Calculated properties

Crystal	Symmetry	Case	experiment	Functional	Remark	Result
FeAsO4	P-1, #2	point defect V_O^{0} (site 2 of 4), 36-atom cell	-	vdW-DF2	-	total magnetization of the cell 0.001 μ_B; largest local spin magnetic moment μ_spin 3.886 μ_B
Pt8Cu	I4/mmm, #139	point defect H_i^{0}, 27-atom cell	-	r²SCAN+SOC	-	average DOS within approximately ±0.4 eV of the Fermi level 1.046 states/eV per atom
IrNi	R-3m	(10-10) surface, 4.6 Å film	-	DFT-HSE06	-	average DOS within approximately ±0.2 eV of the Fermi level 0.805 states/eV per atom
CdTe	Pbca, #61	(010) face, 4.6 Å film	CdTe (F-43m): electron affinity 4.28 eV (p-type)	HISS+SOC	-	conduction band minimum below the vacuum level 3.12 eV
Sc3Pd2Zn7	C2/m, #12	point defect Ni_Pd, 1 in 6	-	DFT-HSE06	-	average DOS within approximately ±0.4 eV of the Fermi level 0.542 states/eV per atom
Ni5SnGe	P4/mmm, #123	point defect Sb_Ge, 1 in 4	-	HISS	-	average DOS within approximately ±0.4 eV of the Fermi level 0.190 states/eV per atom
Cu2I3	Cc, #9	point defect Ag_Cu (site 2 of 2), 1 in 12	-	PBEsol+D3(BJ)	-	average DOS within approximately ±0.4 eV of the Fermi level 0.922 states/eV per atom
In2CrAlO6	R3, #146	-	-	PBEsol+DMFT	-	maximum dynamically screened moment of a d shell in the paramagnetic state 2.936 μ_B; maximum equal-time d-shell moment 3.066 μ_B
Ta3Pt	Pm-3n	Al substituting for Pt, 1 in 8	-	PET-OMat-S (machine-learned potential)	-	substitution energy 0.99 eV
Cr5Fe3	Cmmm, #65	(010) face, 5.9 Å film	-	r²SCAN+rVV10	doubtful	WF 4.87 eV
MgScPtCu	F-43m, #216	point defect Pd_Pt, 1 in 8	-	r²SCAN+rVV10	-	substitution energy 0.78 eV
Zr4SnSe10	C2/m, #12	two-dimensional crystal, 2 layers	-	BEEF-vdW	-	conduction band minimum below the vacuum level 5.61 eV
WPd3	I4/mmm, #139	(100) face, 3.8 Å film	-	DFT-PBEsol	doubtful	average DOS within approximately ±0.2 eV of the Fermi level 1.110 states/eV per atom
Al4Zr2C5	R-3m, #166	point defect Pt_Al (site 2 of 2), 25% Pt	-	r²SCAN+rVV10	-	average DOS within approximately ±0.4 eV of the Fermi level 0.153 states/eV per atom
TiIrCo	P63/mmc, #194	-	-	DFT-PBEsol	-	average DOS within approximately ±0.4 eV of the Fermi level 0.767 states/eV per atom
CrCo3	-	(0001) slab, about 8 Å thick, with Ir for the outermost Co	-	DFT-PBEsol	-	WF 5.46 eV
Sr2NbN3	C2/c, #15	(001) face, 18.7 Å film	-	sX-LDA	-	conduction band minimum below the vacuum level 2.23 eV
BaCdBiF	-	(100) slab, about 9 Å thick (on the ordered crystal's own axes), with Sb for the outermost Bi	-	DFT-PBEsol	-	mean NN distance 2.684 Å; geometric thickness (center to center of the outermost atoms) 7.067 Å; substituent–host nearest-neighbor distance in the film 2.764 Å
Cs2SnCl4Br2	I4/mmm, #139	(100) face, 7.5 Å film	-	DFT-PBEsol	-	conduction band minimum below the vacuum level 4.56 eV
SrIn	C2/m, #12	-	-	WC	-	theoretical electronic band gap 0.00 eV
Ba2SO	P-4m2	-	-	DFT-PBEsol	-	bulk elastic modulus 37 GPa
Mn2Co	I41/amd, #141	(001) face, 5.2 Å film	-	DFT-r2SCAN	not the ground state; doubtful	WF 3.75 eV
hexagonal ZnIn2S4	P-3m1, #164	-	ZnIn2S4 (phase not stated): optical gap 2.43 eV (powder, direct, hydrothermal microspheres, UV-Vis DRS Tauc plot)	vdW-DF2	-	theoretical largest Eg near the Fermi energy 0.257 eV; theoretical occupied-unoccupied gap 0.257 eV
BaRuSbO6	P312, #149	point defect V_O^{0}, 27-atom cell	-	DFT-HSE06	-	theoretical occupied-unoccupied gap 0.953 eV; total magnetization of the cell 7 μ_B; largest local spin magnetic moment μ_spin 2.119 μ_B
Ce2Ni2Sn	Immm	(001) surface, 3.9 Å film	-	v2-sregTM	-	magnetization M 0.43 μB/atom
KCdBiCl6	P312, #149	-	-	DFT-HSE06	-	V/N 32.4 Å³ per atom
InGa3Al4As8	Cm	Se substituting for As (site 5 of 8), 1 in 24	-	MACE-MPA-0 (machine-learned potential)	-	substitution energy -0.17 eV
antiperovskite Ba3SnO	Pm-3m	La substituting for Ba, 16.7% La	-	DFT-r2SCAN	-	theoretical occupied-unoccupied gap 0.000 eV
YMnGe	-	(001) slab, about 14 Å thick (on the ordered crystal's own axes), with Ga for the outermost Y	-	HISS	-	theoretical electronic band gap 0.00 eV
Ba2PtCu	R3m, #160	(11-20) face, 4.4 Å film	-	DFT-r2SCAN	-	WF 2.52 eV
Sr6Pt2Au	P-31m, #162	(10-10) face, 12.9 Å film	-	r²SCAN+rVV10	-	surface energy 0.76 J/m^2
Bi3InSe6	Cmc21, #36	-	Bi1.5In0.5Se3 (alloy, R-3m): band gap 0.6 eV (film, optical)	DFT-HSE06	-	theoretical electronic band gap 1.39 eV